compound & symmetry & system & lab value & method & remark & result \\
\hline
TiS2 & - & sheet & - & GGA-PBE & - & electron affinity (EA) 5.71 eV \\
ordered SnSe₁.₂₅S₀.₇₅ & Cm, monoclinic & - & - & r2SCAN+D3(BJ) & - & electron band mass 0.36 m_e \\
HCdOCl & P6₃mc, hexagonal & uniaxially strained by +1.2% along [112̄0] & unstrained HCdOCl (P63mc): volume 14.87 Å³/atom (diffraction) & PET-OMat-S (machine-learned potential) & - & cell volume per atom 16.1 Å³/atom \\
HfSnC2O8 & I-4m2 & at 1.5 GPa & - & GGA-PBEsol & - & harmonic average of the effective mass of holes over crystal directions 2.063 m_e \\
WReO6 & Pmma & - & - & rev-vdW-DF2 & - & calculated Eg 0.00 eV \\
Ag₆S₂HCl & C2, monoclinic & - & - & GGA-PBE & - & cell volume per atom 20.2 Å³/atom \\
Fe₃Co₄Pt & Cmmm, orthorhombic & - & - & r²SCAN & doubtful: it includes the strain energy of another functional's geometry & formation enthalpy -0.16 eV per atom \\
HfZrN₂O & Cm, monoclinic & +3% biaxial strain parallel to (010) & - & LDA & - & harmonic average of the effective mass of holes over crystal directions 1.029 m_e \\
Ta₅Co₄P₄ & I4/m, tetragonal & - & - & GGA-PBE & - & formation enthalpy -0.77 eV per atom \\
Ru2Ni & P-3m1 & - & - & WC & - & density of electronic states g(E) within roughly 0.2 eV on either side of the Fermi level 1.387 states/eV per atom; mean Fermi speed 3.650 10⁵ m/s \\
cubic lanthanum aluminum oxide & - & -2.25% biaxial strain parallel to (001) & unstrained LaAlO3 (pseudocubic perovskite, R-3c): density 6.51 g/cm³ (single crystal, 298 K) & GGA-PBEsol & - & mass density 6.814 g/cm3; mean distance to the closest neighbouring atom 2.011 Å; d_min(O–first shell) 1.843 Å; largest O–ligand distance in the first coordination shell 1.918 Å; out-of-plane strain normal to (001) 1.715 % \\
W₂MoCrC₄ & Pmm2, orthorhombic & Pmm2 site ordering, fraction of unlike pairs = 44% & - & r²SCAN & - & a-axis length 2.881 Å; lattice parameter b 5.568 Å; c-axis length 4.964 Å; mass density 11.75 g/cm3; mean distance to the closest neighbouring atom 2.144 Å \\
ordered Hf₀.₈Ti₀.₂C & R3̄m, rhombohedral & - & - & GGA-PBEsol & - & density of electronic states g(E) within roughly 0.2 eV on either side of the Fermi level 0.150 states/eV per atom \\
ordered Hf₀.₂₅Zr₀.₇₅O₂ & Pmmm, orthorhombic & in the unit cell of HfTi₃O₈ & - & GGA-PBE & - & harmonic average of the effective mass of holes over crystal directions 1.892 m_e \\
ordered Sc₀.₄Ga₀.₄Al₀.₂N & R3m, rhombohedral & - & - & MACE-MPA-0 (machine-learned potential) & - & cell volume per atom 10.2 Å³/atom \\
Co4GaGe3 & R3 & +2% biaxial strain in the (11-20) plane, other dimensions held & - & GGA-PBEsol & - & density of electronic states g(E) within roughly 0.2 eV on either side of the Fermi level 0.716 states/eV per atom; spin polarisation of the electronic states near the Fermi level -56.37 %; largest on-site spin moment 0.287 μ_B; average in-plane stress (tensile positive) 7.556 GPa \\
Ba₃Ru₂O₇ & I4/mmm, tetragonal & uniaxially strained by +1% along [001] & - & MACE-MPA-0 (machine-learned potential) & - & cell volume per atom 14.9 Å³/atom \\
MgAg₂ & Immm, orthorhombic & -2.25% [001] uniaxial strain, lateral dimensions fixed & - & LDA & without LO-TO splitting & maximum zone-center phonon frequency (no LO-TO splitting) 256 1/cm \\
CuBiOTe & P4/nmm & +3% uniaxial strain along [001], other dimensions held & - & GGA-PBE & - & mean distance to the closest neighbouring atom 2.535 Å; d_min(Bi–first shell) 2.381 Å; largest Bi–ligand distance in the first coordination shell 2.381 Å \\
ordered InTe₀.₅Se₀.₅ & P4/mmm, tetragonal & - & - & TPSS & doubtful & density of electronic states g(E) within roughly 0.2 eV on either side of the Fermi level 0.498 states/eV per atom; mean Fermi speed 6.731 10⁵ m/s \\
W₂MoS₅Se & - & atomically thin sheet, uniaxial Δa/a0 = +0.5%, with a the shortest lattice vector & - & GFN1-xTB (tight binding) & - & strain energy Es 0.235 meV/atom; 2D uniaxial stress σ (positive in tension) 0.492 N/m \\
PdIn & Pm3̄m, cubic & uniaxially strained by -1% along [110] & unstrained PdIn (B2, Pm-3m): band gap 0 eV (a metal, no gap) & LDA & - & calculated Eg 0.00 eV \\
La₃ReO₈ & Cmcm, orthorhombic & - & La3ReO8 (P21/m): volume 13.90 Å³/atom (diffraction) & PET-OMat-S+D3(BJ) (machine-learned potential) & - & cell volume per atom 14.0 Å³/atom \\
TaGe₂Sb & R3m, rhombohedral & +1% biaxial strain parallel to (0001) & - & r²SCAN & - & cell volume per atom 21.1 Å³/atom \\